Crystal  Space group  Case  Functional  Remark  Result
Ir(NO2)3  R3  -  r2SCAN  -  magnetic moment per atom 0.00 μ_B/atom
NaLuGe  Pnma  -  HSE06  -  calculated electronic band gap 1.19 eV
Sn2C  P-3m1  -  r2SCAN  -  ρ 4.90 g/cm^3; E_hull (compound itself excluded from the hull) 50 meV atom⁻¹; cohesion energy 4.66 eV atom⁻¹; total DOS at the Fermi energy 0.07 per eV per atom
Be4Ga2Ge3SiN10(0 6 1) slab  C2  -  r2SCAN  may be polar  specific surface energy 3.14 J m⁻²
Sc6Mn3Ni6RuGa2(1 0 1) slab  C2/m  -  r2SCAN  -  specific surface energy 1.89 J m⁻²
MoSeF7  P1  -  r²SCAN+U+rVV10  -  V/N 14.5 Å³ per atom
Th2IrH3O2  Immm  -  r²SCAN+rVV10  -  ρ 11.69 g/cm^3; cohesion energy 6.04 eV atom⁻¹; total DOS at the Fermi energy 0.167 per eV per atom
MgMo2Se7  P1  -  r²SCAN+rVV10  -  magnetic moment per atom 0.00 μ_B/atom
GeAt2(0001) slab  P-3m1  -  r²SCAN+rVV10  -  specific surface energy 0.13 J m⁻²
BiPt6O8  Pm-3  -  a Pourbaix diagram (r²SCAN, with tabulated energies of ions and oxides)  -  proportion of atoms other than O and H forming aqueous or gaseous species at 0.8 V and pH 1 14 %; volume ratio of oxygen-containing solid products to the parent phase at pH 1 and 0.8 V 0.0; energy above the Pourbaix hull at pH = 1 and E = 0.8 V 0.21 eV atom⁻¹
CaMnAl2O6  P2_1  -  r²SCAN+U  -  ρ 4.16 g/cm^3; E_hull (compound itself excluded from the hull) 14 meV atom⁻¹
NiGe2O5  P-1  -  r²SCAN+U  -  V/N 9.6 Å³ per atom
Sr3As4O12I2  P-3  -  r²SCAN+rVV10  -  ρ 4.63 g/cm^3; E_hull (compound itself excluded from the hull) 20 meV atom⁻¹; cohesion energy 4.61 eV atom⁻¹
Bi2ZnZrO6  P2_1  -  r²SCAN+rVV10  -  V/N 13.7 Å³ per atom
Mn2AlSn3Si3  I4/mmm  -  PBEsol+DMFT at 600 K with a fixed double counting  -  magnetic-ion share of the DMFT DOS at the gap edge where that share is smaller (0 if gapless or if a wide band sets the gap) 0.00 %
chlormanganokalite (K4MnCl6)  -  -  r²SCAN+U+rVV10  the magnetic order is undecided  maximum on-site magnetic moment 4.51 μ_B; magnetic polarization J 0.00 T; energy of the lowest non-ferromagnetic order relative to the ferromagnetic state 0.0 meV per magnetic atom
LiIn4GeBi3  P-43m  (110) surface  r²SCAN+rVV10  -  specific surface energy 0.59 J m⁻²
Ca4Fe5VO14  Pma2  -  r2SCAN  -  ΔHf -2.35 eV atom⁻¹
YCoIn2  C2/m  -  r2SCAN  the magnetic order is undecided  maximum on-site magnetic moment 1.94 μ_B; magnetic polarization J 0.23 T; modulus of the electron spin polarization P(EF) 26 %; energy of the lowest non-ferromagnetic order relative to the ferromagnetic state 0.0 meV per magnetic atom
K3BaNb2Mo2O12(1 0 0) slab  Fdd2  -  PBEsol  -  specific surface energy 0.97 J m⁻²
Y2Pt2Te5  P42/m  -  r²SCAN+rVV10  -  ρ 7.68 g/cm^3; E_hull (compound itself excluded from the hull) 234 meV atom⁻¹; cohesion energy 4.59 eV atom⁻¹
Bi2CrS4  C2/m  -  r²SCAN+rVV10  -  ρ 5.76 g/cm^3; E_hull (compound itself excluded from the hull) 101 meV atom⁻¹; cohesion energy 3.57 eV atom⁻¹
HoY3Cu4Ge4  P63mc  -  r²SCAN+rVV10  -  ρ 7.23 g/cm^3; E_hull (compound itself excluded from the hull) 2 meV atom⁻¹; total DOS at the Fermi energy 0.20 per eV per atom
Lu2CuFeO5  Pmn2_1  -  r²SCAN+U  -  V/N 13.2 Å³ per atom